Computed values

* MgSc2O4 [Cmce]: DFT-HSE06 calculated band-gap energy 5.20 eV
* oxygen [P41212]: r²SCAN+D3(BJ) largest single-site spin moment (m_max) 0.660 μB, E − E(C2/m) 4.32 meV per atom
* BiAsTe [Pnma]: DFT-PBEsol formation energy from the elements -0.03 eV/atom
* Mg3CdS2Te2 [R3m]: vdW-DF-cx formation energy from the elements -1.03 eV/atom
* TiSOCl6 [P-1], -3% (001) biaxial strain: HSEsol calculated band-gap energy 3.52 eV
* NaSrHgBi [F-43m]: PET-MAD-S 1.6 (machine-learned potential) volume 31.3 Å³ per atom
* RhW [Amm2], constrained to the CrRh lattice: DFT-HSE06 calculated band-gap energy 0.00 eV; vs expt.: unstrained RhW (phase not stated): band gap 0 eV (a metal, no gap)
* C16H20S2 [P-1]: r²SCAN+D3(BJ) distance from hydrogen to the furthest atom in its first coordination sphere 1.093 Å
* Cu2InSb [P21/m]: PET-OMat-S (machine-learned potential) (remark: without LO-TO splitting) highest optical phonon frequency at Γ 194 cm^-1
* CoGdGe3 [I4mm]: DFT-PBEsol transverse elastic wave velocity in the polycrystal 2.572 km/s, Debye temperature from elastic wave velocities 330.4 K
* UPt2Si2 [I4/mmm]: optB88-vdW+SOC net magnetization 0.00 μB/atom
* InSbTe2 [R3m]: rVV10 calculated band-gap energy 0.00 eV
* ordered Ga0.25Al0.75P [Pmm2]: DFT-HSE06 calculated direct gap Eg,dir 2.295 eV
* Ir2FeIn [Fm-3m], constrained to the MgFeIr2 lattice: DFT-HSE06 near-Fermi-level density of states (DOS, window half-width ≈ 0.2 eV) 0.392 states/eV per atom, spin polarization near the Fermi level -25.24 %, largest single-site spin moment (m_max) 3.550 μB
* AlMo4Ti [C2/m], uniaxial [001] strain of +0.75%: DFT-r2SCAN near-Fermi-level density of states (DOS, window half-width ≈ 0.2 eV) 0.771 states/eV per atom, energy difference ΔE with respect to the unstrained lattice 0.635 meV per atom, stress along the uniaxial loading direction (positive for tension) 1.877 GPa
* Zn6NbZr [Cmmm], Cmmm-type ordering: HISS near-Fermi-level density of states (DOS, window half-width ≈ 0.4 eV) 0.371 states/eV per atom
* Tl2BiO5 [C2/c]: DFT (LDA) near-Fermi-level density of states (DOS, window half-width ≈ 0.4 eV) 0.208 states/eV per atom
* Ni4Co [Immm]: PET-OMat-S (machine-learned potential) volume 10.8 Å³ per atom
* CuAgSO4 [I-4]: DFT-r2SCAN median optical transition energy 9.181 eV
* Bi4Ta3Hf2 [Cm]: PET-MAD-S 1.6 (machine-learned potential) (remark: without LO-TO splitting) highest optical phonon frequency at Γ 171 cm^-1
* SnCa2Ba4GeTe8 [C2/m]: DFT-PBEsol calculated direct gap Eg,dir 1.485 eV
* MoNb7 [P4/mmm], +0.75% (110) biaxial strain: vdW-DF-C09 near-Fermi-level density of states (DOS, window half-width ≈ 0.2 eV) 1.296 states/eV per atom
* NbTaSr2N2O4 [P4cc], under 2.5 GPa pressure: r²SCAN+rVV10 (remark: doubtful) mh* (harmonic average over directions) 0.515 m_0
* Li5HCl4 [I4/mmm]: DFT-PBEsol formation energy from the elements -1.54 eV/atom
* Au4BSi [C2/m]: r²SCAN+rVV10 near-Fermi-level density of states (DOS, window half-width ≈ 0.2 eV) 0.263 states/eV per atom
* lead metastannate [C2/m], -0.75% (001) biaxial strain: DFT-HSE06 calculated band-gap energy 3.02 eV; vs expt.: unstrained PbSnO3 (Fd-3m): band gap 2.8 eV (powder, UV-vis diffuse reflectance)
* SnTeSe4 [C2/m]: HSE06+D3(BJ) formation energy from the elements -0.20 eV/atom
* ScCa2AsO6 [Fm-3m]: SevenNet-0 (machine-learned potential) (remark: without LO-TO splitting) highest optical phonon frequency at Γ 850 cm^-1
* Ag5SbO4Te [P4/nmm]: revTPSS near-Fermi-level density of states (DOS, window half-width ≈ 0.4 eV) 0.086 states/eV per atom
* Cd5ZnBa5 [Amm2], +2% (001) biaxial strain: DFT-HSE06 volume 37.4 Å³ per atom
* chlorine [Cmce], under 1.5 GPa pressure: rev-vdW-DF2 lowest zone-centre optic mode frequency (negative when imaginary) 48.41 cm^-1
* ordered CuS0.8Te0.2 [I-4]: MACE-MPA-0 (machine-learned potential) C44 26.45 GPa, polycrystalline Poisson's ratio ν (Hill average) 0.386, polycrystalline P-wave velocity 4.354 km/s, transverse elastic wave velocity in the polycrystal 1.876 km/s, Debye temperature from elastic wave velocities 235.5 K